First-principles data

We ran BLYP on the (11-20) surface of CsCaSbCl6 (space group P312) (10.5 Å film) and found that its ionization energy is 6.57 eV. We ran HSE12s on GeSi₂(101) (space group I4₁/amd) (15.2 Å film, hydrogen-capped) and found that its ionization energy is 4.90 eV. We ran DFT-r2SCAN on the (100) surface of Sn4GeTe5 (space group I4) (4.9 Å film) and found that its ionization energy is 4.48 eV. We ran r2SCAN+rVV10 on an ultrathin sheet of SnI₂ (space group C2/m) (1 layer) and found that its ionization energy is 6.03 eV. Experiment gives SnI2 (C2/m) an ionisation energy of 5.64 eV (film, UPS). We ran DFT-PBEsol on Sc₂Ge₂Te₅(010) (space group Cm) (5.8 Å film) and found that its ionization energy is 4.90 eV. We ran DFT-HSE06 on PbSn₂SSe₂(110) (space group I4/mmm) (11.8 Å film) and found that its ionization energy is 4.21 eV. We ran DFT-r2SCAN on ZrTe₂(010) (space group C2/m) (3.9 Å film) and found that its ionization energy is 5.18 eV. We ran DFT-r2SCAN on K₃OBr(100) (space group P4/mbm) (7.3 Å film) and found that its ionization energy is 2.10 eV. When the (010) surface of Li2S (space group Pnma) (9.4 Å film) is calculated with HISS, the ionization energy is 6.00 eV. When a sheet of InGa3Se4 is calculated with SCAN (remark: doubtful), the ionization energy is 6.12 eV. When Sr₄BiBr₅(100) (space group C2/m) (9.2 Å film) is calculated with DFT (LDA), the ionization energy is 3.77 eV. When Te on the S site in a sheet of NbS₂H (1 in 18) is calculated with DFT-r2SCAN (remark: doubtful), the ionization energy is 6.81 eV. We ran r2SCAN+D3(BJ) on Na₂LiPSe₄(100) (space group I4̄) (14.2 Å film) and found that its ionization energy is 5.85 eV. We ran DFT-r2SCAN on RaSnF₆(112̄0) (space group R3̄) (11.3 Å film) and found that its ionization energy is 9.64 eV. We ran DFT-r2SCAN on a (112̄0) slab of MgCu₂Se₂ (about 8 Å thick (on the ordered crystal's own axes)) and found that its ionization energy is 5.03 eV. We ran mBEEF on ScSb(112̄0) (space group P6₃/mmc) (4.1 Å film) and found that its ionization energy is 5.89 eV.